First-principles data

| Crystal | Space group | System | lab value | Functional | Remark | Result |
|---|---|---|---|---|---|---|
| TaNb<sub>2</sub>C<sub>3</sub> | P-6m2, no. 187 | - | - | SevenNet-l3i5 (machine-learned potential) | - | elastic constant C44 111.8 GPa; Poisson's ratio (Hill average) 0.297; longitudinal speed of sound in a polycrystal 7.144 km/s; transverse speed of sound in a polycrystal 3.838 km/s; elastic Debye temperature 561.6 K |
| Sc<sub>2</sub>IrCu | Fm-3m, no. 225 | - | - | PBEsol | - | bulk modulus 138 GPa |
| LiNaCl<sub>2</sub> | I-42d, no. 122 | - | - | PBEsol | without LO-TO splitting | top optical phonon 349 cm-1 |
| CoPt<sub>3</sub> | Pm-3m, no. 221 | - | - | EAM (force field) | without LO-TO splitting | top optical phonon 207 cm-1 |
| MgRuSi<sub>2</sub>O<sub>6</sub> | C2/m, no. 12 | - | - | HSE06 | - | volume 10.7 Å³/atom |
| Hf<sub>2</sub>NbV<sub>5</sub>S<sub>12</sub> | P1, no. 1 | - | - | HSE06 | - | energy of formation -1.12 eV/atom |
| LiNbO3-type ZnGeO<sub>3</sub> | R3c, no. 161 | - | - | PBEsol | without LO-TO splitting | top optical phonon 714 cm-1 |
| HfCuSn | P6<sub>3</sub>mc, no. 186 | - | - | HSE06 | - | computed band gap 0.00 eV |
| GaB<sub>4</sub>P<sub>4</sub>Sb | Imm2, no. 44 | - | - | r²SCAN | - | computed band gap 0.00 eV |
| Na<sub>2</sub>CuAsS<sub>4</sub> | I-42m, no. 121 | in the unit cell of Na<sub>2</sub>CuSbS<sub>4</sub> | - | HSE06 | - | computed band gap 1.99 eV |
| InGaBi<sub>2</sub> | P3m1, no. 156 | - | - | r²SCAN | - | density 7.087 g/cm³; mean distance to the nearest neighbour 2.801 Å; lattice constant a 4.621 Å; lattice constant c 7.634 Å; mean distance from the Bi site to its 4 nearest neighbours 2.842 Å |
| PtZn<sub>2</sub>Al | Pmmn, no. 59 | - | - | LDA | - | density of states within about 0.2 eV of the Fermi level 0.277 states/eV per atom |
| VRuPtAu | Pmmm, no. 47 | - | - | PBEsol+SOC | - | density of states within about 0.2 eV of the Fermi level 1.004 states/eV per atom; largest spin moment on one atom 0.910 μB; largest orbital moment on one atom, in size 0.023 μB |
| Ti<sub>3</sub>Ir<sub>2</sub>In<sub>3</sub> | P-62m, no. 189 | - | - | mBEEF | - | density of states within about 0.2 eV of the Fermi level 0.343 states/eV per atom |
| Hf<sub>2</sub>Si | I4/mcm, no. 140 | (001) in-plane biaxial strain of -1.2% | - | PBEsol | - | volume 17.9 Å³/atom |
| Tl<sub>2</sub>In<sub>3</sub>Br<sub>3</sub>I<sub>2</sub> | C2/m, no. 12 | - | - | PBEsol | - | computed band gap 0.88 eV |
| Sn<sub>3</sub>O<sub>4</sub> | P2<sub>1</sub>/c, no. 14 | under uniaxial strain of -1% in the [001] direction | - | LDA | - | energy relative to the unstrained cell 0.484 meV/atom; uniaxial stress, positive in tension -0.906 GPa |
| LaLuFe<sub>2</sub>O<sub>6</sub> | R32, no. 155 | - | - | HSE06 | doubtful: it includes the strain energy of another functional's geometry | energy of formation -2.62 eV/atom |
| K2ThCu2S4 | C2/m | at 4.5 GPa | K2ThCu2S4 (C2/m) at ambient pressure: band gap = 2.17 eV (optical measurement) | HSE06 | - | computed band gap 1.88 eV |
| Ga<sub>3</sub>P<sub>2</sub>As | Imm2, no. 44 | - | - | LDA | - | computed band gap 1.28 eV |
| NbVN<sub>2</sub> | Imm2, no. 44 | uniaxial [001] strain of +2.4%, laterally clamped | - | PBEsol | doubtful | Drude plasma energy (mean over directions) 1.649 eV |
| ScCu<sub>2</sub>GaO<sub>4</sub> | P-3m1, no. 164 | - | - | MS2 | - | computed smallest direct gap 1.913 eV |
| α-quartz SiO2 | P3221 | at 4.5 GPa | SiO2 (P3221) at ambient pressure: highest zone-centre phonon = 1157 cm⁻¹ (1.5 K, infrared reflectivity fit) | PET-OMAD-S (machine-learned potential) | without LO-TO splitting | top optical phonon 1113 cm-1 |
| LaCo | R-3m, no. 166 | - | - | PBEsol | without LO-TO splitting | top optical phonon 262 cm-1 |
| MnFeIrSn | Pmmm | - | - | PBEsol | - | lowest optical phonon at the zone centre (negative if imaginary) 102.1 cm⁻¹ |
| Co<sub>2</sub>RhAl | P4/mmm, no. 123 | - | - | RPA@PBEsol | doubtful: it includes the strain energy of another functional's geometry | energy of formation -0.31 eV/atom |
| ZnCN2 | R-3m | - | - | PET-OMat-S (machine-learned potential) | - | elastic constant C44 13.30 GPa; highest zone-centre vibration of the computed cell 2055 cm⁻¹; Poisson's ratio (Hill average) 0.357 |
| PbZn3S3Te | P3m1 | - | - | r²SCAN+rVV10 | - | volume 24.7 Å³/atom |
| Au2Sb | Fm-3m | - | - | LDA | - | volume 21.9 Å³/atom |
| RuRhPt<sub>2</sub>Al<sub>4</sub> | P4mm, no. 99 | - | - | HSE06 | - | density of states within about 0.2 eV of the Fermi level 0.192 states/eV per atom |
| RbBiSTe | R3m, no. 160 | - | - | PBEsol | - | lowest optical phonon at the zone centre (negative if imaginary) 54.61 cm⁻¹; mean electronic relative permittivity 9.841; mean lattice thermal conductivity at 300 K 1.512 W/(m K); lattice thermal conductivity across the c axis at 300 K 1.715 W/(m K); lattice thermal conductivity along the c axis at 300 K 1.104 W/(m K); mean lattice thermal conductivity at 300 K with a single isotope of each element 1.517 W/(m K) |
| Cu2O | Pn-3m | at 8 GPa | Cu2O (Pn-3m) at ambient pressure: volume = 12.97 Å³/atom (diffraction) | rigid-ion Morse (force field) | - | volume 12.2 Å³/atom |